{"formula": "orthorhombic lanthanum manganite", "xc": "r2SCAN+U", "remark": "has imaginary modes; without LO-TO splitting", "top optical phonon [cm-1]": 556, "experiment": "highest zone-centre phonon 645 cm⁻¹ (Jahn-Teller distorted perovskite, single crystal, 10 K, far-infrared reflectance)"}